Task: estimate the HSE06 hybrid DFT result for rhombohedral NaLa2FeO6 [R-3].
Answer: maximum spin magnetic moment on a single atom 2.815 Bohr magnetons

Q: What does r2SCAN meta-GGA give for monoclinic Hf2TaNbC4 [C2/m]?
A: The formation energy per atom is -1.0 eV per atom.

Task: estimate the DFT (PBE) result for orthorhombic TiGeO4 [Cmmm] (+1.6% biaxial strain parallel to (001), zero out-of-plane strain).
Answer: energy difference ΔE with respect to the unstrained lattice 5.892 meV per atom and average in-plane stress (tensile positive) 5.958 GPa

Task: estimate the HSE06@PBE result for a free-standing 2D crystal of ordered W0.5Mo0.5S2 (uniaxial strain of +2% parallel to the shortest primitive vector).
Answer: calculated minimum direct band gap 2.309 eV

Q: What does DFT (PBE) give for tetragonal BaMnPSb [I4/mmm]?
A: The magnetic moment is 0.0 Bohr magnetons per atom.

Task: estimate the MACE-MPA-0 (machine-learned potential) result for MnAs [F-43m].
Answer: formation energy per atom 0.1 eV per atom
When MnAs (P63/mmc) is measured, the formation enthalpy is -56.9 kJ/mol.

Q: What does HSE06 hybrid DFT give for cubic Cs2NaAlF6 [Fm-3m] (lattice parameters set to Cs2NaFeF6 values)?
A: The calculated minimum direct band gap is 9.606 eV.

Q: What does DFT (PBE) give for GeSi3O8 [P3] (-1% biaxial strain in the (0001) plane)?
A: The atomic volume is 16 Å3/atom.

Task: estimate the DFT (PBEsol) result for orthorhombic Zn3SSeTe [Imm2] (remark: doubtful).
Answer: static dielectric constant ε0 11

Task: estimate the PBE+D3 result for orthorhombic zinc silicon nitride [Pna21] (-1% uniaxial strain parallel to [001]).
Answer: calculated minimum direct band gap 3.951 eV

Task: estimate the RPBE result for B2 CoFe.
Answer: atomic volume 12 Å3/atom
Experiment gives CoFe (Pm-3m) a volume of 11.66 Å³/atom (diffraction).

Task: estimate the DFT-LDA result for trigonal VSi5C6 [P3m1] (magnetic moments reversed on every other (0001) plane) (remark: doubtful: it includes the strain energy of another functional's geometry).
Answer: energy relative to the ferromagnetically initialized configuration -0.01 meV per V atom

Task: estimate the GFN1-xTB (tight binding) result for trigonal InGaAlP3 [P3m1].
Answer: bulk modulus K 71 GPa

Q: What does DFT (PBEsol) give for zinc-blende lead selenide (remark: doubtful: the cell is unstable against strain in DFT)?
A: The single-crystal elastic constant C11 is 35.85 GPa, the single-crystal elastic constant C12 is 33.50 GPa and the single-crystal elastic constant C44 is -7.36 GPa.

Q: What does r2SCAN meta-GGA give for SnC [P63mc] (at 16 GPa)?
A: The atomic volume is 15 Å3/atom.

Q: What does PBEsol+D3(BJ) give for rhombohedral AgLiBi2O6 [R3]?
A: The formation energy per atom is -1.0 eV per atom.